Calculated properties

| formula | space group | case | method | remark | result | measured |
|---|---|---|---|---|---|---|
| diamond-cubic germanium | Fd-3m | Os on a lattice site, at the measured lattice, charge 0, atom: Ge with 1 Os at 2.38 Å and 3 Ge at 2.47 Å, 2.4 Å from the defect | PBEsol ΔSCF on r²SCAN geometries | such values missed their lab check; one k-point can split like atoms by about 0.3 eV | Ge 2p core-electron binding energy shift (ΔCEBE) relative to the pristine lattice -0.33 eV | - |
| monoclinic InAl7N8 | Cm | Ru-for-In substitution, an ordered alloy | HSE06 hybrid DFT | - | highest thermodynamically stable charge state 2 e; lowest stable charge state q -2 e | - |
| clean Ru(0001) | - | reaction nPrCOOH → C4H7O2* + H* (by O-H scission; nPrCOOH = butanoic acid), 1.01 nm² cell | rev-vdW-DF2//r²SCAN+rVV10 | r2SCAN+rVV10 missed its lab check on barriers | ETS − EIS, with the adsorbed state as initial state (IS) 0.39 eV; energy of the transition state with respect to the separated reactants -0.66 eV | - |
| HfO2(-111) (monoclinic, clean surface) | - | C atom (bonded to 3 H and C) of intact adsorbed acetic acid, coverage 0.76 per nm² | PBEsol ΔSCF on r²SCAN+rVV10 geometries | not checked against measurements; at best metastable, as a reacted form is lower | C 1s binding energy shift relative to C bonded to 3 H and C in gas-phase AcOH -1.49 eV | - |
| Zn-substituted wurtzite AlN, 12.5% on cation sites, with 4.17% of N sites vacant to compensate | - | stress-free, one quasi-random Al42Zn6N46 cell, single domain | r²SCAN+rVV10 | this method missed its lab check | piezoelectric strain coefficient d33 5.8 pm/V; piezoelectric strain coefficient d31 -2.4 pm/V; piezoelectric strain coefficient d15 -3.2 pm/V; effective piezoelectric coefficient d33,f of a clamped film along c 4.37 pm/V | - |
| a-InGaZnO (In:Ga:Zn = 2:2:1) | - | In atom (bonded to 6 O; 2.64 Å from the defect) at interstitial H (charge +1; as a hydroxyl; nearest metals Zn at 2.3 Å, In at 2.5 Å, Zn at 2.6 Å, In at 2.6 Å and In at 2.8 Å) | LAK on r²SCAN geometries | such values missed their lab check, which had only other elements; a learned potential made the glass | C_Q (e²qQ/h) of ¹¹⁵In 146 MHz | - |
| initially bare InP(110) surface at HBr coverage of 0.7 nm⁻² | - | 1.47 nm² cell | HSE06//r²SCAN+rVV10 | r2SCAN+rVV10 missed its lab check on level shifts | surface-modification-induced change in vacuum level relative to the electrostatic potential at the slab center 0.30 eV | - |
| Cl-segregated Cu(111)/wz-AlN(000-1) coincidence interface, N-terminated | - | one solute atom per 0.72 nm², matched at 13:9 surface cells, rotated by 13.9°, AlN strained by -2.2% and -2.2% | DFT (PBEsol) | not checked against measurements; an idealized interface, with no sites tried inside the AlN | minimum segregation energy over all sites, relative to a substitutional site in bulk Cu (negative if bound) -1.41 eV | - |
| amorphous TiO2 surface bearing 4.1 OH groups per nm² | - | reaction O-H* + HfCp2Cl2 → O-Hf(C5H5)2Cl* + HCl (HfCp2Cl2 = dichlorobis(cyclopentadienyl)hafnium), 1.46 nm² cell | optB88-vdW//r²SCAN+rVV10 | not checked against measurements; one patch of a glass that a learned potential made | reaction energy to the adsorbed products, relative to the separated reactants -1.18 eV; reaction energy from the separated reactants to the separated products -0.53 eV; overall energy change from isolated reactants to isolated products (with annealing of the surface) -0.80 eV; E_des of the gaseous product 0.65 eV | - |
| tetragonal CaRh2Si2 | I4/mmm | r2SCAN structure | DFT (PBEsol) | - | ballistic-limit conductance per cross-sectional area, current crossing the (001) plane 0.539 ×10¹⁵ S/m²; ballistic-limit conductance per cross-sectional area, current crossing the (100) plane 0.431 ×10¹⁵ S/m²; ballistic-limit conductance per cross-sectional area, current crossing the (110) plane 0.426 ×10¹⁵ S/m²; ballistic-limit conductance per cross-sectional area, current crossing the (101) plane 0.448 ×10¹⁵ S/m²; ballistic-limit conductance per cross-sectional area, current crossing the (111) plane 0.434 ×10¹⁵ S/m² | - |
| methylated amorphous SiO2 as a model for SiOCH, with 2.8 Si–CH3 nm⁻² and 1.4 OH nm⁻² | - | reaction O-H* + Ru(chd)(CO)3 → O-Ru(CO)3(chd·H)* (Ru(chd)(CO)3 = tricarbonyl(1,3-cyclohexadiene)ruthenium) at a full inhibitor layer of (dimethylamino)trimethylsilane (bound by SiMe3(NMe2) + H* → SiC3H9* + C2H7N; 0.7 per nm²), 1.45 nm² cell | HSE06-D3(BJ)//r²SCAN+rVV10 | not checked against measurements; from a constrained structure, not a true saddle; one patch of a glass that a learned potential made; the slab may have a lower form | energy of the transition state with respect to the separated reactants 3.48 eV; ETS − EIS, with the adsorbed state as initial state (IS) 4.17 eV; change in transition-state energy due to the inhibitor (inhibited − uninhibited, most favorable site on each) 2.89 eV | - |
| TaF5⁻ + CO channel of dissociative attachment to TaF5(CO) in the gas phase | - | - | PBE0-D3(BJ)//ωB97X-D3(BJ) | not checked against measurements | thermochemical threshold at 0 K -0.72 eV | - |
| Al0.75Sc0.25N in the layered hexagonal phase constrained flat, with anion-site O at 6.25% and compensating cation vacancies at 2.08% of cation sites | - | stress-free, one quasi-random Al35Sc12N45O3 cell | DFT (PBEsol) | not checked against measurements | lattice constant a 3.403 Å; unit-cell dimension along the c axis 4.231 Å | - |
| S at the Σ27 (115)[1-10] symmetric tilt grain boundary in fcc Cu | - | 1.0 solute atoms per nm² | r2SCAN meta-GGA | this method missed its lab check; may depend on the cell's size | energy change on moving the solute from its most stable bulk Cu site to the most stable segregation site (negative if bound) -0.35 eV | - |
| an isolated pair of neutral Cl and Mo atoms | - | lowest electronic state found | scalar-relativistic r²SCAN | - | energy difference ΔE between the second-lowest and lowest electronic configurations found at a separation of 0.25 Å 0.37 eV; energy difference ΔE between the second-lowest and lowest electronic configurations found at a separation of 0.3 Å 0.69 eV; energy difference ΔE between the second-lowest and lowest electronic configurations found at a separation of 0.35 Å 0.97 eV; energy difference ΔE between the second-lowest and lowest electronic configurations found at a separation of 0.4 Å 0.07 eV; energy difference ΔE between the second-lowest and lowest electronic configurations found at a separation of 0.45 Å 0.09 eV; energy difference ΔE between the second-lowest and lowest electronic configurations found at a separation of 0.5 Å 0.55 eV | - |
| model native oxide of Cu: Cu2O(100), bridging OH coverage 5.6 per nm² | - | reaction Ru(C6H6)(chd) → C12H13Ru* + H* (by C-H scission, and then H2O leaves to the gas, taking the surface's OH with it; Ru(C6H6)(chd) = (benzene)(1,3-cyclohexadiene)ruthenium), 1.43 nm² cell, gas at 10 Pa | transition-state theory on rev-vdW-DF2//r²SCAN+rVV10 | not checked against measurements | Arrhenius activation energy for product desorption into the gas phase at 250 °C 0.51 eV; common logarithm of k_des in s⁻¹ for the volatile product at 250 °C 10.7 | - |
| adlayer of atomic N on N-terminated ε-TaN(10-11) | - | 1.12 nm² cell | optB88-vdW//rev-vdW-DF2 | not checked against measurements | E_f per adsorbate at 0.9 nm⁻² (average, referenced to N2(g)) -1.63 eV; E_f per adsorbate at 3.6 nm⁻² (average, referenced to N2(g)) -1.55 eV; E_f per adsorbate at 4.5 nm⁻² (average, referenced to N2(g)) -1.22 eV | - |
| unsupported (110) nanosheet of 16 cation layers taken from cubic rock-salt GaN (Fm-3m) | - | bare | one-shot HSE06 on r²SCAN+rVV10 orbitals and geometries | this method missed its lab check; the k-mesh can miss a band edge | IP (bulk VBM, average of both sides) 6.14 eV | - |
| tetragonal Nb4N5 | I4/m | - | r2SCAN meta-GGA | - | a 6.881 Å; length of lattice vector c 4.279 Å | a = 6.873, c = 4.298 Å (diffraction) |
| hydrogen interstitial (H_i) in amorphous In-Ga oxide with In:Ga = 3:1 | - | mean over samples | HISS | a learned potential made the glass; not checked against measurements; some of its traps are shallow in r2SCAN, and may ionise in a larger cell | E_CBM − ε(+1/-1), each charge state in its own ground-state site -0.49 eV | - |
| otherwise Cl-covered Si(001)-2×1 | - | reaction SiHCl3(g) → SiHCl2* + Cl* (dissociative adsorption) at the two atoms of one dimer (bare Si and bare Si), 2.36 nm² cell | r²SCAN+rVV10 | this method missed its lab check on barriers | surface reaction barrier from the adsorbed reactant, E_act 0.29 eV; ETS − E(separated reactants) -0.30 eV; energy barrier of the reverse step 1.86 eV; overall kinetic barrier (largest cumulative energy climb between any state and a later one) 0.29 eV | - |
| the reaction NH3* + F* → NH2* + HF* on Mo(321) precovered with 7.2 F per nm² | - | 1.11 nm² cell | optB88-vdW//rev-vdW-DF2 | the same calculation in rev-vdW-DF2 missed its lab check on clean surfaces' barriers; an adsorbed state may be short-lived | reverse reaction barrier with respect to separately adsorbed products 0.39 eV | - |
| gas-phase reaction RuF5 → RuF4 + F | - | - | a collision-limit estimate on r²SCAN-D4//PBE0-D3(BJ) with Lindemann falloff | not checked against measurements | log10 of the upper limit to the rate constant in s⁻¹ at 300 °C in 100 Pa of N2 -10.0 | - |
| gaseous LaCp2 | - | name: bis(cyclopentadienyl)lanthanum | PBE0-D3(BJ)//ωB97X-D3(BJ) | not checked against measurements; a ground state's spin is unsure | adiabatic electron affinity (EA_a) 0.47 eV | - |